First-principles data

## KTeF7 in Cmcm
r2SCAN results
calculated density: 3.09 g cm⁻³
cohesive energy of the solid: 3.38 eV/atom

## Sc$_2$PtB in R$\bar{3}$m, rhombohedral
r2SCAN results
formation energy per atom: -0.5 eV/atom

## SmZn in Pm-3m
PBE results
volume per atom: 24 Å³ per atom
lab value: volume 23.76 Å³/atom (diffraction)

## Mg$_3$ZnS$_4$ in P$\bar{4}$3m, cubic
HSE06 results
magnetization M: 0.0 Bohr magnetons per atom

## Sr$_3$SbBr$_3$ in R$\bar{3}$c, rhombohedral
HSEsol results
calculated energy gap: 0.8 eV

## LiCoGeF$_8$ in P$\bar{1}$, triclinic
r2SCAN+U results
maximum local magnetic moment: 3.02 μB
volume magnetization μ$_{0M}$: 0.00 T
ferromagnetic stabilization energy relative to the lowest competing magnetic order: -1.1 meV per magnetic atom

## EuAc$_2$O$_4$Cl in P4/mmm, tetragonal
r2SCAN+rVV10 results
formation energy per atom: -3.4 eV/atom

## CaCoN in P4$_2$/mmc, tetragonal
PBEsol results
volume per atom: 14 Å³ per atom

## FeOF in Pmn21
r2SCAN results
calculated density: 4.61 g cm⁻³
energy above the convex hull of competing phases: -4 meV per atom
cohesive energy of the solid: 4.90 eV/atom
lab value: FeOF (rutile, P42/mnm): density 4.53 g/cm³ (directly observed density)

## SrMg(CO$_3$)$_2$ in R32, rhombohedral
r2SCAN results
magnetization M: 0.0 Bohr magnetons per atom

## MgAlO(PO$_4$) in C2/m, monoclinic
r2SCAN results
calculated density: 2.97 g cm⁻³
energy above the convex hull of competing phases: 28 meV per atom
cohesive energy of the solid: 5.78 eV/atom
lab value: MgAlO(PO4) (α, monoclinic): density 2.71 g/cm³ (calculated from X-ray cell)

## CsGaTe$_2$ in C2/c, monoclinic
r2SCAN+rVV10 results
−ΔE$_{rxn}$ for O$_2$ uptake: 5.47 eV per molecule
O$_2$ mass uptake (step 1): 5.2 %

## Hg$_5$Sb$_2$Te$_3$ in Pmma, orthorhombic, spin polarization neglected
r2SCAN results
volume per atom: 35 Å³ per atom

## xenotime-type LuAsO$_4$
r2SCANh results
volume per atom: 13 Å³ per atom
lab value: volume 12.53 Å³/atom (diffraction)

## RhPd$_3$ in Pm$\bar{3}$m, cubic
PBE results
volume per atom: 15 Å³ per atom

## K$_2$LiLuCl$_6$ in Fm$\bar{3}$m, cubic
r2SCAN+rVV10 results
volume per atom: 26 Å³ per atom

## SrAl$_2$O$_4$ in C2, monoclinic
r2SCAN results
formation energy per atom: -3.2 eV/atom
lab value: SrAl2O4 (α, P21): formation enthalpy -3.463 eV/atom (298 K)

## CaUN$_2$ in R$\bar{3}$m, rhombohedral
r2SCAN results
formation energy per atom: -1.5 eV/atom

## Zn$_2$Mn$_3$O$_5$ in Cm, monoclinic
PET-OMat, Reuss's bound at 300 K, on a structure that the potential relaxed and DFT didn't results
MLIP-predicted bulk modulus (Reuss average) at 300 K: 108.4 GPa

## MoPt in Pmma
r2SCAN+D4 results
calculated density: 16.09 g cm⁻³
energy above the convex hull of competing phases: -60 meV per atom
N(E$_F$): 0.69 per eV per atom
lab value: MoPt (phase not stated): density 15.7 g/cm³ (approximate)

## KCaAs in P$\bar{6}$m2, hexagonal
r2SCAN+rVV10 results
calculated energy gap: 0.4 eV

## Ta$_3$Os in Pm$\bar{3}$n, cubic
r2SCAN results
calculated density: 17.94 g cm⁻³
cohesive energy of the solid: 8.37 eV/atom
N(E$_F$): 0.60 per eV per atom

## Cs$_2$TlLuI$_6$ in Fm$\bar{3}$m, cubic
HSEsol results
calculated minimum direct band gap: 3.77 eV
calculated density: 4.81 g cm⁻³

## Ba$_2$SnTcO$_6$ in P4/mmm, tetragonal
r2SCAN results
volume per atom: 14 Å³ per atom